First-principles data

With DFT-HSE06, we obtain for In2Al4As5Bi (space group P3m1, trigonal) (ε_biax = -2.25% in the (0001) plane) a theoretical smallest direct gap of 0.431 eV, a strain-induced change in total energy of 12.30 meV per atom and a mean biaxial stress (tension positive) of -3.535 GPa. Calculations on tetragonal MoB (-4.5% [001] uniaxial strain) with DFT-PBEsol yield a volume of 9.9 Å^3/atom. Measurements on unstrained MoB (I41/amd) find a volume of 10.23 Å³/atom (diffraction). Calculations on TiNiGeSi (space group Pmn21, orthorhombic) with DFT-HSE06 yield an electronic DOS in a window of about ±0.2 eV centered on the Fermi energy of 0.173 states/eV per atom. Calculations on LuTl3 (space group Pm-3m, cubic) with LDA+SOC yield a theoretical energy gap of 0.00 eV. With r2SCAN+D4, we obtain for C9H8BrNO2 (space group P-1, triclinic) (P = 4 GPa) a mh* (harmonic average over directions) of 0.922 m0. With DFT (LDA), we obtain for YTaN2O (space group Fmmm, orthorhombic) (remark: doubtful: it includes the strain energy of another functional's geometry) a formation enthalpy of -2.26 eV atom⁻¹. With DFT-r2SCAN, we obtain for BaGe3O4 (space group P-62c) a mh* (harmonic average over directions) of 0.820 m0, a Voigt–Reuss–Hill shear modulus of 24.50 GPa, a Hill-averaged Young's modulus of 62.09 GPa, an elastic modulus C11 of 50.87 GPa and an elastic modulus C12 of 32.54 GPa. Calculations on ordered YSc0.5Ga0.5N2 (space group Cmmm, orthorhombic) with DFT-r2SCAN yield a volume of 12.9 Å^3/atom.